DFT results

Crystal, Symmetry, Case, Method, Result, expt.
BeHg3SeTe3, "Amm2, #38", -, HSE06 hybrid DFT, calculated E_g (direct) 0.536 eV; hole effective mass (harmonic mean over directions) 0.116 m0, -
tetragonal CHN, -, at 0.5 GPa, HISS, calculated E_g (direct) 9.479 eV, -
Bi2OS2, P4/nmm, "-2.25% biaxial strain in the (001) plane, other dimensions held", HSE06+D3, calculated E_g (direct) 1.293 eV; strain-induced change in total energy 17.11 meV per atom; mean in-plane stress (negative in compression) -5.698 GPa, "unstrained Bi2OS2 (tetragonal layered, CeOBiS2 type, P4/nmm): band gap 0.99 eV (powder, diffuse reflectance)"
Te, "P41, #76", -, HSE12s, calculated E_g (direct) 1.016 eV, "Te (P3121): band gap 0.32 eV (300 K, direct)"